{"compound": "KI (potassium iodide)", "space_group": "Fm-3m", "method": "PET-OMAD-S (machine-learned potential)", "V/N [Å^3/atom]": 43.0, "experiment": "volume = 43.78 Å³/atom (diffraction)"}
{"compound": "Hg2Ca", "space_group": "P6/mmm", "method": "MS2", "V/N [Å^3/atom]": 25.0}
{"compound": "LaGeSi", "space_group": "P6_3/mmc", "method": "DFT (PBE)", "V/N [Å^3/atom]": 23.5}
{"compound": "NiRuZrSi2", "space_group": "I-4m2", "method": "DFT-LDA", "V/N [Å^3/atom]": 14.0}
{"compound": "GaScN2", "space_group": "P3m1", "method": "r2SCAN meta-GGA", "V/N [Å^3/atom]": 13.0}
{"compound": "TlCl", "space_group": "Fm-3m", "method": "DFT (PBEsol)", "V/N [Å^3/atom]": 31.5, "experiment": "TlCl (Pm-3m): volume = 29.68 Å³/atom (diffraction)"}
{"compound": "NbTaMo", "space_group": "I4mm", "method": "RPBE", "V/N [Å^3/atom]": 17.6}
{"compound": "SnAg2Au", "space_group": "P-6m2", "method": "vdW-DF-cx", "V/N [Å^3/atom]": 18.9}
{"compound": "PbSb2O6", "space_group": "P-31m", "system": "at 6 GPa", "method": "DFT-LDA", "V/N [Å^3/atom]": 13.3, "experiment": "PbSb2O6 (P-31m) at ambient pressure: volume = 14.54 Å³/atom (diffraction)"}
{"compound": "C15 V2Zr", "space_group": "Fd-3m", "method": "DFT (PBEsol)", "V/N [Å^3/atom]": 15.9, "experiment": "volume = 17.01 Å³/atom (diffraction)"}
{"compound": "SnInNb6", "space_group": "Pm-3", "method": "PET-OMAD-S (machine-learned potential)", "V/N [Å^3/atom]": 18.2}
{"compound": "RhO2", "space_group": "P42/mnm", "system": "at 1.5 GPa", "method": "DFT (PBEsol)", "V/N [Å^3/atom]": 10.2}
{"compound": "Al2NiRu", "space_group": "P4/mmm", "method": "DFT (PBEsol)", "V/N [Å^3/atom]": 12.5}
{"compound": "AlB2-type zirconium diboride", "system": "biaxially strained by +0.5% in the (10-10) plane", "method": "r2SCAN meta-GGA", "V/N [Å^3/atom]": 10.4, "experiment": "unstrained ZrB2 (P6/mmm): volume = 10.18 Å³/atom (diffraction)"}
{"compound": "cubic rubidium magnesium fluoride", "method": "r2SCAN+D3(BJ)", "V/N [Å^3/atom]": 13.3}
{"compound": "Al2Ta", "space_group": "I4/mmm", "method": "rev-vdW-DF2", "V/N [Å^3/atom]": 16.7}
{"compound": "RuWSi", "space_group": "F-43m", "method": "PET-OMAD-S (machine-learned potential)", "V/N [Å^3/atom]": 15.9}
{"compound": "trigonal yttrium oxysulphide", "method": "PET-OMat-S+D3(BJ) (machine-learned potential)", "V/N [Å^3/atom]": 16.2}
{"compound": "alpha-quartz silicon dioxide", "system": "biaxially strained by +1.2% in the (0001) plane", "method": "non-SCC DFTB (tight binding)", "V/N [Å^3/atom]": 12.6, "experiment": "unstrained SiO2 (P3121): volume = 12.58 Å³/atom (diffraction)"}
{"compound": "L12 SnPt3", "system": "pressure: 4 GPa", "method": "PET-OMAD-S (machine-learned potential)", "V/N [Å^3/atom]": 15.7, "experiment": "SnPt3 (Pm-3m) at ambient pressure: volume = 16.00 Å³/atom (diffraction)"}
{"compound": "MoGeSi", "space_group": "Fdd2", "method": "PET-OMat-S (machine-learned potential)", "V/N [Å^3/atom]": 14.5}
{"compound": "cubic antiperovskite Sr3NAs", "method": "WC", "V/N [Å^3/atom]": 25.8}
{"compound": "MgLu", "space_group": "R-3m", "method": "DFT (PBEsol)", "V/N [Å^3/atom]": 24.9, "experiment": "MgLu (Pm-3m): volume = 25.33 Å³/atom (diffraction)"}
{"compound": "Al3InN4", "space_group": "P3m1", "method": "r2SCAN meta-GGA", "V/N [Å^3/atom]": 11.6}